At the HSE06 level, MAX-phase Zr₂InN (under uniaxial strain of -0.75% in the [0001] direction) shows an average DOS within approximately ±0.2 eV of the Fermi level of 0.330 states/eV per atom, an E(ε) − E(0) of 0.411 meV/atom and an applied uniaxial stress (σ > 0 for tension) of -1.310 GPa.
At the SevenNet-l3i5 (machine-learned potential) level, cubic lanthanum dihydride shows an average volume per atom of 15.1 Å3/atom. In the lab, it shows a volume of 15.17 Å³/atom (diffraction).